Computed values

## GeO2 [C2/c], (001) in-plane biaxial strain of -0.8%
PBE0@PBE results
theoretical Eg^dir: 6.069 eV
experiment: unstrained GeO2 (rutile, P42/mnm): band gap 4.68 eV (10 K, optical absorption)